SrAgNiAs2 (space group I-4m2) was studied in MACE-MPA-0 (machine-learned potential), where its V/N equals 20.4 Å³ per atom.

In the lab, TaYO4 (P2/c) at ambient pressure shows a volume of 12.25 Å³/atom (diffraction). Within MACE-MPA-0 (machine-learned potential), TaYO4 (space group P-4m2, tetragonal) (at 3 GPa) is found to have a V/N of 11.5 Å³ per atom.

Within GFN1-xTB (tight binding), Pb5Se3Te2 (space group C2/m) (-1.6% biaxial strain in the (0001) plane) is found to have a V/N of 27.3 Å³ per atom.

SnPbS2 (space group P21/m, monoclinic) was studied in DFT-LDA, where its V/N equals 23.6 Å³ per atom.

Within r2SCAN meta-GGA, ordered Ta1.5Nb1.5VN4 (space group P3m1, trigonal) (-2% uniaxial strain along [11-20]) is found to have a V/N of 10.2 Å³ per atom.

MnMgSe2 (space group R3m) was studied in DFT (PBE) (remark: not the ground state), where its V/N equals 26.3 Å³ per atom.

Within PET-MAD-S 1.6 (machine-learned potential), HfZrGe2O8 (space group P2) (-0.5% biaxial strain in the (100) plane) is found to have a V/N of 12.1 Å³ per atom.

When NbYO4 (C2/c) is measured, the volume is 12.22 Å³/atom (diffraction). Within DFT (PBE), NbYO4 (space group P2/c, monoclinic) is found to have a V/N of 12.5 Å³ per atom.